Calculations on trigonal BeOsCaH6 in P3m1 with DFT (PBE) yield a volume per atom of 11.0 Å3/atom.
Calculations on hexagonal MoTi2C3 in P6_3/mmc with DFT (r2SCAN) yield a ΔEf of -0.76 eV/atom.
Calculations on orthorhombic Be2LiNaF6 in Pbca with DFT (r2SCAN) yield a density ρ of 2.72 g/cm³, a formation energy with respect to competing phases of -9 meV atom⁻¹ and a cohesive energy of 4.92 eV/atom.
Calculations on hexagonal Al2Ag3Y in P6/mmm with DFT (r2SCAN) yield a maximum zone-center phonon frequency without the nonanalytic correction of 304 cm⁻¹, a wavenumber of the softest optical phonon of 44 cm⁻¹ and a frequency ω for in-phase motion of yttrium and its periodic copies of 104 cm⁻¹.
Calculations on tetragonal Zr2YH3 in P4/nmm with DFT (r2SCAN) (remark: the magnetic order is undecided) yield a total magnetic moment per atom of 0.00 μ_B/atom.
With rev-vdW-DF2, we obtain for orthorhombic ZrIBr in Pmn2_1 a volume per atom of 28.6 Å3/atom.
Calculations on monoclinic mercury indium selenide in Pc with r2SCAN+rVV10 yield a volume per atom of 28.5 Å3/atom. Experiment gives HgIn2Se4 (I-4) a volume of 28.00 Å³/atom (diffraction).
Calculations on tetragonal Na2KBN2 in I4/mmm with hybrid DFT (HSE06) yield a calculated Eg of 3.06 eV.
With hybrid DFT (HSE06), we obtain for monoclinic TaCuLi2O4 in P2_1/c a calculated lowest direct bandgap of 3.67 eV.
Calculations on orthorhombic lead hafnate in Imma (no spin) with DFT (r2SCAN) yield a density ρ of 10.35 g/cm³ and a cohesive energy of 6.29 eV/atom.
With DFT (r2SCAN), we obtain for KBe2Sb2 in I4/mmm a volume per atom of 23.9 Å3/atom.
Calculations on monoclinic In3BS3 in P2_1/m with hybrid DFT (HSE06) yield a calculated lowest direct bandgap of 1.62 eV.
With DFT (r2SCAN), we obtain for hexagonal SnBaGe3O9 in P-6c2 a hydrostatic piezoelectric strain constant of 0.0 pC/N, a highest piezoelectric charge constant in shear of 1.1 pC/N and a k²_max (thickness-shear mode) of 0.1 %.
Calculations on tetragonal PbTiO3 in P4mm (temperature: 300, bands: hse06, carriers: holes, doping: 19) with r2SCAN's bands fitted to HSE06's (with spin-orbit coupling) yield an E_CBM − E_VBM of the bands used (HSE06+SOC) of 3.04 eV.
With DFT (r2SCAN), we obtain for cubic Ir3U in Pm-3m a phonon-limited resistivity at room temperature along the most conductive direction (r2SCAN) of 30.06 micro-ohm cm, a resistivity ratio of the least conductive to the most conductive direction at the r2SCAN level of 1, a ρph(77 K) from Ziman's formula with r2SCAN of 5.37 micro-ohm cm, a r2SCAN phonon-limited TCR at room temperature of 0.35 % per K, a Drude relaxation time at room temperature (r2SCAN) of 9.7 fs and a Drude plasma frequency calculated with r2SCAN of 4.10 eV.
Calculations on cubic HgBa in Pm-3m with r2SCAN+rVV10 yield a middle principal plasma frequency normalised by the highest of 1.
With the Bethe-Salpeter equation (on r2SCAN's bands), we obtain for orthorhombic AlNa3P2 in Ibam a lowest singlet exciton binding energy from the Bethe–Salpeter equation of 0.215 eV, an energy offset ΔE of the lowest optically bright exciton from the lowest singlet state of 45 meV and an offset above S1 of the lowest singlet exciton that is not optically dark of 45 meV.
With DFT (r2SCAN), we obtain for FrB3O5 in P212121 a total magnetic moment per atom of 0.00 μ_B/atom.
With the Bethe-Salpeter equation (on r2SCAN's bands), we obtain for cubic OsCaCs2H6 in Fm-3m a lowest singlet exciton binding energy from the Bethe–Salpeter equation of 0.823 eV, an energy offset ΔE of the lowest optically bright exciton from the lowest singlet state of 547 meV and an exciton singlet–triplet splitting of 198.7 meV.
With a learned potential, harmonic, on a structure that the potential relaxed and DFT didn't, we obtain for Lu6YOs3 in P4/mmm (element: Y) a MLIP-predicted lowest ω_opt(Γ) (< 0 if imaginary) of 25 cm⁻¹, a highest Γ-point phonon frequency without LO-TO splitting (machine-learning potential) of 160 cm⁻¹, a lowest vibrational wavenumber among modes that double the unit cell (machine-learned force field, negative when imaginary) of 6 cm⁻¹, a most negative phonon frequency (MLIP, 0 if no imaginary modes) of 0 cm⁻¹, a MLIP maximum phonon frequency of 162 cm⁻¹ and a first moment of the normalised phonon DOS from a machine-learned potential of 110 cm⁻¹.
With DFT (r2SCAN), we obtain for RuRhAl2 in Fm-3m a room-temperature resistivity of 2.7 micro-ohm cm.
Calculations on ThOs3C in Pm-3m with DFT (PBEsol) yield a line resistivity at 8 nm linewidth and 300 K (square cross-section) of 38.0 micro-ohm cm.
With DFT (r2SCAN), we obtain for hexagonal NeHfCl3 in P6_3/mmc a calculated Eg of 0.00 eV.
Calculations on InVO4 in I41/amd with r2SCAN, harmonic yield a lowest zone-center optical phonon frequency from r2SCAN (imaginary modes shown as negative) of 47 cm⁻¹, a max. phonon frequency at q = 0 (r2SCAN, without NAC) of 927 cm⁻¹, a lowest phonon frequency at cell-doubling wave vectors from r2SCAN (negative values denote imaginary modes) of 27 cm⁻¹, a r²SCAN minimum phonon frequency (negative if imaginary, otherwise set to 0) of -22 cm⁻¹ and a highest r2SCAN phonon frequency of 969 cm⁻¹. In experiments on InVO4 (Cmcm), the highest zone-centre phonon is 918 cm⁻¹ (Raman).
Calculations on P8O19 in Pm with r2SCAN+rVV10 yield a volume per atom of 11.5 Å3/atom.
With DFT (r2SCAN), we obtain for orthorhombic cesium tungstate in Pnma a density ρ of 5.19 g/cm³, a formation energy with respect to competing phases of -139 meV atom⁻¹ and a cohesive energy of 5.33 eV/atom.
With DFT (r2SCAN), we obtain for ScZrN2 in P4/mmm a phonon-limited resistivity at room temperature along the most conductive direction (r2SCAN) of 10.14 micro-ohm cm, a resistivity ratio of the least conductive to the most conductive direction at the r2SCAN level of 1.09, a ρph(77 K) from Ziman's formula with r2SCAN of 0.57 micro-ohm cm, a temperature coefficient of resistivity (TCR) due to electron-phonon scattering at room temperature of 0.48 % per K, a Drude relaxation time at room temperature (r2SCAN) of 10.3 fs and a Drude plasma frequency calculated with r2SCAN of 6.65 eV.
Calculations on cubic RbSbTe2 in Fd-3m with r2SCAN+rVV10 yield a total magnetic moment per atom of 0.00 μ_B/atom.
With a calculation of effective masses (r2SCAN on HSE06's structure, without spin-orbit coupling), we obtain for orthorhombic AlGa3N4 in Pmm2 an average hole effective mass (r2SCAN) of 0.91 m₀, an electron effective mass for density of states calculations of 0.22 m₀, a minimum directional electron effective mass of 0.22 m₀, an effective electron mass mn* in the direction of largest mass of 0.24 m₀, a splitting between the lowest and next conduction bands at the conduction band minimum of 1.11 eV and a hole DOS mass of 2.28 m₀.
With DFT (PBEsol), we obtain for hexagonal NbTaBaO6 in P-6 a ΔEf of -2.99 eV/atom.
With DFT (r2SCAN), we obtain for tetragonal TiSr2BaO5 in P4/mmm a total magnetic moment per atom of 0.00 μ_B/atom.
Calculations on cubic AuCaN in F-43m with DFT (r2SCAN) yield a density ρ of 8.41 g/cm³, a formation energy with respect to competing phases of 584 meV atom⁻¹ and an electronic DOS g(EF) of 0.11 per eV per atom.